Ga<sub>5</sub>Sb<sub>2</sub>AsSe<sub>3</sub> (Pmm2)
functional: r2SCAN
ΔE<sub>f</sub>: -0.45 eV per atom

Ru<sub>3</sub>Cr (Pmmn)
functional: MACE-MPA-0 (machine-learned potential)
ΔE<sub>f</sub>: 0.01 eV per atom

LiIBr2 (R-3m)
functional: PET-OMat-S (machine-learned potential)
ΔE<sub>f</sub>: -0.94 eV per atom

Ni<sub>7</sub>Fe<sub>5</sub> (Cmmm)
functional: HSE06
ΔE<sub>f</sub>: -0.13 eV per atom

xenotime erbium(III) phosphate
functional: r2SCAN
remark: doubtful: it includes the strain energy of another functional's geometry
ΔE<sub>f</sub>: -3.21 eV per atom
measured: formation enthalpy = -1985 kJ/mol, or -3.429 eV/atom (powder, 298 K, oxide-melt drop solution calorimetry)

AlBaSiF (P4/nmm)
functional: SCAN+rVV10
ΔE<sub>f</sub>: -1.83 eV per atom

Sn<sub>4</sub>Si<sub>7</sub>C (P3m1)
functional: r2SCAN
ΔE<sub>f</sub>: 0.44 eV per atom

C<sub>6</sub>H<sub>2</sub>Cl<sub>4</sub> (P2<sub>1</sub>/c)
functional: r2SCAN+D3(BJ)
remark: doubtful: it includes the strain energy of another functional's geometry
ΔE<sub>f</sub>: -0.15 eV per atom

AgMn<sub>4</sub>C<sub>2</sub>As (P-6m2)
functional: vdW-DF-cx
ΔE<sub>f</sub>: -0.03 eV per atom

thortveitite-type scandium pyrosilicate
functional: LDA
ΔE<sub>f</sub>: -3.57 eV per atom

ZnHg<sub>3</sub>S<sub>2</sub>Te<sub>2</sub> (P3m1)
functional: WC
remark: doubtful: it includes the strain energy of another functional's geometry
ΔE<sub>f</sub>: -0.19 eV per atom

Co4ZnIn3 (P4/mmm)
functional: PBEsol
ΔE<sub>f</sub>: 0.09 eV per atom